Simulation summary

1. CsMg₃CdAs₃ (space group Pmm2), neutral antisite Mg on the Cd sublattice, periodic cell with 32 atoms: r2SCAN meta-GGA calculated largest energy gap near the Fermi level 1.504 eV, calculated HOMO-LUMO gap 1.504 eV
2. U2RuGa8 (space group P4/mmm): DFT (PBEsol) (remark: not the ground state) lattice parameter a 4.249 Å, unit-cell parameter c 10.88 Å; vs expt.: a = 4.293, c = 11.059 Å (diffraction)
3. MoSi2-type Ti₂Pd (1 0 1), film 5.9 angstroms in thickness: PBEsol+DMFT calculated VBM–CBM gap 0.0 eV
4. Cs₄Au₂Cu₂TeSe₂S (space group P1): vdW-DF-cx atomic volume 37 Å³ per atom
5. Sr₂Pt₄Si₃ (space group C2), neutral vacant Pt site (4-fold site), 36-atom supercell, referenced to the pure elements: SevenNet-l3i5 (machine-learned potential) ΔEf 1.8 eV
6. CsHgBiF₆ (space group P312): DFT-LDA (remark: doubtful) mh* (harmonic average over directions) 5.174 mₑ
7. Pt₅Al₃ (space group Pbam): DFT (PBEsol) density of electronic states g(E) within roughly 0.4 eV on either side of the Fermi level 0.291 states/eV per atom
8. NiCuSb₂ (11-20) (space group P-3m1), film 6.1 angstroms in thickness: r2SCAN meta-GGA density of electronic states g(E) within roughly 0.2 eV on either side of the Fermi level 0.490 states/eV per atom
9. HfTaCN (11-20) (space group R-3m), film 4.8 angstroms in thickness: r2SCAN meta-GGA work function 3.7 eV
10. Ta₄NbIr₅ (space group P4/mmm): vdW-DF-cx density of electronic states g(E) within roughly 0.2 eV on either side of the Fermi level 0.779 states/eV per atom
11. V₄MoMn₅ (1 0 1) (space group P4/mmm), film 11.2 angstroms in thickness: DFT-LDA work function 3.7 eV
12. TiMnRhSn (space group F-43m), Cd replacing Mn, 1 out of 8: r²SCAN+rVV10 (remark: doubtful: the moment doesn't fit the electron count, so bands are partly filled on this k-mesh) total spin moment per cell 19.15 μ_B, highest spin moment of any atom 3.437 μ_B
13. alpha-TeO2 (space group P41212), (101) surface, 8.1 Å film: HISS calculated VBM–CBM gap 4.0 eV; vs expt.: bulk TeO2 (α, P41212): optical gap = 3.75 eV
14. V₂TiMoO₈ (space group Immm): CHGNet 0.3.0 (machine-learned potential) polycrystalline shear modulus in the Voigt-Reuss-Hill approximation 57.54 GPa, polycrystalline Young's modulus (Hill) 156.3 GPa, νH 0.358, aggregate compressional wave velocity VP 7.384 km/s, vt (polycrystal) 3.472 km/s, θD from elastic constants 525.8 K
15. Sn₄S₅SeTe₂ (space group Pm), Cl replacing S (site 5 of 5), 1 out of 10: HSEsol density of electronic states g(E) within roughly 0.4 eV on either side of the Fermi level 0.185 states/eV per atom
16. RhTe6I3 (space group R-3c), Ru substituting for Rh, 1 in 4: HSE06 hybrid DFT (remark: doubtful: it includes the strain energy of another functional's geometry) ΔE_sub 1.5 eV
17. Hf₅ZrN₄O₆ (space group Cm), neutral vacant Hf site (site 4 of 5), 32-atom supercell, referenced to the pure elements: optB86b-vdW (remark: doubtful: it includes the strain energy of another functional's geometry) ΔEf 13.9 eV
18. FeGe₂ (iron digermanide), (100) film, approximately 9 Å thick, with Sn on the outermost Ge sites: DFT (PBEsol) net magnetization 0.4 Bohr magnetons per atom
19. ZrTiN₂ (space group P4mm), C replacing N (site 1 of 8), doped with 12.5% carbon: r2SCAN meta-GGA lattice parameter a 3.157 Å, unit-cell parameter c 17.72 Å, average bond length at the dopant site (6 nearest neighbors) 2.248 Å, relative change in volume per atom 0.992 %
20. Ni2SnSb (space group Pbcm), (010) surface, 10.2 Å film: HSE06 hybrid DFT calculated VBM–CBM gap 0.0 eV
21. Si₄C (1 0 1) (space group I4₁/amd), film 10.4 angstroms in thickness: HSE06 hybrid DFT density of electronic states g(E) within roughly 0.2 eV on either side of the Fermi level 0.228 states/eV per atom
22. RuCuAl₄ (1 0 1) (space group P4/mmm), film 6.7 angstroms in thickness: DFT (PBEsol) ⟨dNN⟩ 2.442 Å, geometric slab thickness excluding atomic radii 4.612 Å, shortest interatomic distance 2.414 Å
23. Al₄P₃As (space group Amm2), neutral vacant As site, periodic cell with 32 atoms: r2SCAN meta-GGA mean outward relaxation of the nearest neighbours around the defect -0.161 Å, largest displacement of a host atom 0.420 Å
24. Sr₂Pt₂Sb₃As (space group Amm2): r2SCAN meta-GGA formation energy -0.9 eV/atom
25. Rb₂AgNiF₆ (1 1 0) (space group Fm-3m), film 11.9 angstroms in thickness: optB88-vdW net magnetization 0.1 Bohr magnetons per atom
26. InGaAlSb3 (space group Cm), Ge substituting for Sb (next to 1 Al, 1 Ga and 2 In), 1 in 18: r2SCAN meta-GGA calculated largest energy gap near the Fermi level 0.673 eV, calculated HOMO-LUMO gap 0.000 eV
27. monoclinic wolframite scandium niobate, Cu replacing Nb, 1 out of 4: r²SCAN+SOC calculated largest energy gap near the Fermi level 2.918 eV, calculated HOMO-LUMO gap 0.469 eV; vs expt.: undoped ScNbO4 (monoclinic wolframite-type, P2/c): band gap = 4.8 eV (powder, UV-vis diffuse reflectance)
28. Co₅Pd₃ (space group P3m1): BEEF-vdW (remark: doubtful: it includes the strain energy of another functional's geometry) formation energy 0.1 eV/atom
29. ZnSnSb₂ (zinc tin antimonide) (space group I-42d), Na replacing Zn, 1 out of 8: HSE06 hybrid DFT (remark: doubtful: it includes the strain energy of another functional's geometry) ΔE_sub 1.2 eV
30. Ti3InO (space group Cmcm), neutral O vacancy, 30-atom cell: HSEsol density of electronic states g(E) within roughly 0.4 eV on either side of the Fermi level 0.511 states/eV per atom
31. ZrTaC, (110) film, slab thickness of about 9 Å, indexed in the ordered cell, C atoms nearest the surface replaced with B: HSE06 hybrid DFT work function 3.2 eV
32. ZrRh₃Ge₂ (space group P6₃/mmc): optB86b-vdW density of electronic states g(E) within roughly 0.4 eV on either side of the Fermi level 0.367 states/eV per atom